Calculated properties

Crystal, Space group, System, Functional, Remark, Highest zone-center phonon frequency [cm⁻¹], measured
B1 ScN, -, "+1.5% uniaxial strain along [001], other dimensions held", PET-MAD-S 1.6 (machine-learned potential), without LO-TO splitting, 366, "ScN (Fm-3m): highest zone-centre phonon 340.7 cm⁻¹ (film, spectroscopic ellipsometry)"
ordered Mg0.5Zn0.5F2, "Cmmm, orthorhombic", -, SevenNet-l3i5 (machine-learned potential), without LO-TO splitting, 489, -
rocksalt KBr, -, -, DFT-PBE, without LO-TO splitting, 103, "KBr (Fm-3m): highest zone-centre phonon 115 cm⁻¹ (film, far-infrared transmission)"
AlRu, "P-6m2, hexagonal", on the lattice of AgAl, DFT-PBE, without LO-TO splitting, 189, -
SiO2, "Imma, orthorhombic", +1.6% biaxial strain in the (100) plane, DFT-r2SCAN, without LO-TO splitting, 1221, "unstrained SiO2 (rutile (stishovite), P42/mnm): highest zone-centre phonon 967 cm⁻¹ (Raman scattering)"
NbHfAl4C5, "R3m, rhombohedral", -, MACE-MPA-0 (machine-learned potential), without LO-TO splitting, 692, -
ordered AlAs0.5Sb0.5, "R3m, rhombohedral", -, optB88-vdW, without LO-TO splitting, 346, -
In3PAsSb, "P3m1, trigonal", -, DFT-PBE, without LO-TO splitting, 288, -
SnSi2C3, P3m1, -3% biaxial strain in the (0001) plane, DFT-PBE, without LO-TO splitting, 885, -
Ti3Hg, "Pm-3m, cubic", -, DFT (LDA), without LO-TO splitting, 246, -
YVCoAg, Amm2, -, SevenNet-0 (machine-learned potential), without LO-TO splitting, 250, -
ordered Sn0.5Ge0.5, "F-43m, cubic", +1.5% biaxial strain in the (001) plane, GFN1-xTB (tight binding), without LO-TO splitting, 225, -